DFT results

Crystal, Symmetry, System, experiment, Functional, Remark, Calculated energy gap [eV]
MgTiTa₂O₈, "P2, monoclinic", -, -, hybrid DFT (HSE06), -, 4.4
W₃AgS₃, "P6₃/m, hexagonal", -, -, DFT-PBEsol, -, 0.0
MgZnSe2, R3m, -, -, RPBE, -, 1.6
delafossite AgCrO₂, "R3̄m, rhombohedral", -, band gap 1.68 eV, WC, -, 0.4
cubic BaZrO₃, "Pm3̄m, cubic", uniaxial [111] strain of +1.6%, "unstrained BaZrO3 (cubic perovskite, Pm-3m): band gap 4.76 eV (UV-visible transmittance)", DFT-PBE, -, 3.2
TiMo₂ReS₈, "Imm2, orthorhombic", uniaxial [100] strain of +0.5%, -, vdW-DF-C09, -, 0.0
Li₂NbBiO₆, "R3, rhombohedral", -, -, HSE06@PBE, -, 2.9
fluorite ThO₂, -, sheared by +1.8% between the [001] and [110] axes, unstrained ThO2 (Fm-3m): band gap 5.75 eV, HSEsol, -, 6.1
Na₂Sr₂CS, "P6̄, hexagonal", uniaxial [0001] strain of +3%, -, DFT-PBEsol, doubtful: the gap is so narrow that the bands may be crossed or inverted, 0.0
Pb₃SSe₂, "C2/m, monoclinic", +3.6% (001) biaxial strain, -, HSEsol, -, 0.4
Mg₄SSeTe₂, "P3m1, trigonal", -, -, revPBE, -, 1.8
CrNbN₂, "R3̄m, rhombohedral", -, -, revPBE, -, 0.0
SnGeBi₄Te₈, -, atomically thin sheet, -, hybrid DFT (HSE06), -, 1.0
WO3, Pm-3m, -4.5% uniaxial strain along [001], unstrained WO3 (phase not stated): band gap 2.8 eV (orthorhombic), GW (G₀W₀@PBE), -, 0.9
AlGa₂N₃, "Fmm2, orthorhombic", -, "AlGa2N3 (alloy, P63mc): band gap 4.09 eV (film, photoluminescence peak)", optB88-vdW, -, 1.0
CsPbI2Br perovskite, P4/mmm, -, -, B3PW91, -, 2.4
WMo₂ReS₈, "Imm2, orthorhombic", "+2.4% (010) biaxial strain, out-of-plane dimension fixed", -, GFN1-xTB (tight binding), doubtful: it relaxed to a cell whose proportions differ from the given one's by over 8%, 0.0
Ga₂AsCl, "Pmn2₁, orthorhombic", -1% (001) biaxial strain, -, WC, -, 0.9
WGePbO₆, "P2, monoclinic", using the ZrGePbO₆ cell parameters, -, HSE06@PBE, -, 4.3
TiO₂, "P4₂/nmc, tetragonal", -, TiO2 (phase not stated): band gap 3.2 eV (bulk), PBE0, -, 4.8
PtNiAl₃, "P3m1, trigonal", -1.5% (112̄0) biaxial strain, -, DFT-PBEsol, -, 0.0
TaNbO₅, "C2/m, monoclinic", C2/m atomic arrangement with 0% mixed pairs, -, DFT (LDA), -, 2.5
YNbO4, P21, -3% biaxial strain in the (001) plane, "unstrained YNbO4 (C2/c): band gap 4.1 eV (powder, absorption edge and luminescence excitation)", GW (G₀W₀@PBE), -, 4.1
anatase HfO₂, "I4₁/amd, tetragonal", -, HfO2 (phase not stated): band gap 5.8 eV (approximate value), HSE06@PBE, -, 6.3